Q: What does HISS give for ordered InP₀.₈Sb₀.₂ (space group I4̄m2)?
A: The theoretical bandgap energy is 1.03 eV.

Q: What does MACE-MPA-0 (machine-learned potential) give for PdPtF6 (space group R-3) (+0.5% uniaxial strain along [0001])?
A: The volume is 14.6 Å³ per atom.
Experimentally, unstrained PdPtF6 (R-3) has a volume of 13.11 Å³/atom (diffraction).